DFT results

Experiment gives InP (F-43m) a bulk modulus of 71.1 GPa. PBEsol gives InP (P4<sub>2</sub>/mnm, no. 136) a K<sub>0</sub> of 59 GPa.